DFT results

Al1 Bi1 Fe2 O6 (space group R3), under +2.4% shear between [1-100] and [0001]; PBEsol+U; net magnetization 0.00 μ_B/atom
Al2 Li1 Ni1 (space group Fm-3m); LDA (remark: without LO-TO splitting); highest optical phonon frequency at Γ 495 cm-1
rock-salt lithium iodide; PBE; calculated band-gap energy 4.29 eV [experiment: band gap = 6.1 eV (rock salt, mostly low-temperature values)]
cubic caesium lead bromide (space group Pm-3m), under +2.25% shear between [001] and [110]; GW (G0W0 from PBE); calculated lowest direct bandgap 2.695 eV
ruthenium monoaluminide (space group R-3m); MS2; cell volume per atom 13.8 Å3/atom [experiment: RuAl (Pm-3m): volume = 13.39 Å³/atom (diffraction)]
Cr1 N2 Zr1 (space group P-3m1); PW91 (remark: not the ground state); net magnetization 0.60 μ_B/atom
KY3S3TeSe (space group P-6); PBEsol; reciprocal of the direction-averaged inverse hole effective mass 0.722 mₑ
ordered Sc₀.₁₂₅Ga₀.₁₂₅Al₀.₇₅N (space group C2/m); SCAN; cell volume per atom 8.8 Å3/atom
Co1 Mn1 Ni6 (space group P4/mmm), under uniaxial strain of +3% in the [001] direction, other dimensions fixed; PBE; mean NN distance 2.506 angstrom; shortest center-to-vertex distance in the Ni coordination polyhedron 2.506 angstrom; maximum distance from Ni to its first-shell neighbors 2.583 angstrom
C2 Ru1 Ta1 (space group P-6m2), external pressure of 3 GPa; LDA; density of states at the Fermi level 0.643 states/eV per atom; average band velocity magnitude at EF 2.574 10⁵ m/s
ordered NaLiS₀.₅Se₀.₅ (space group R3m); SevenNet-0 (machine-learned potential); minimum optical phonon frequency ω_min at the Γ point (imaginary modes negative) 81.40 cm-1
Lu1 Pd3 (space group Pm-3m); PBE; cell volume per atom 17.1 Å3/atom [experiment: volume = 16.35 Å³/atom (diffraction)]
C7 Hf2 Nb2 Ta3 (space group I4mm), -2% isotropic strain within the (001) plane; MACE-MPA-0 (machine-learned potential); energy relative to the unstrained structure 23.98 meV/atom; average of the two in-plane principal stresses (tension taken as positive) -17.30 GPa
As1 Cl1 Ga1 Li1 (space group I2₁2₁2₁); PBE; minimum optical phonon frequency ω_min at the Γ point (imaginary modes negative) 48.80 cm-1
Au7 Nb1 (space group Im-3m); r2SCAN; cell volume per atom 17.7 Å3/atom
Cr1 Hf1 N3 Zr1 (space group P3m1), -0.75% uniaxial strain parallel to [1-100]; PBEsol; net magnetization 0.00 μ_B/atom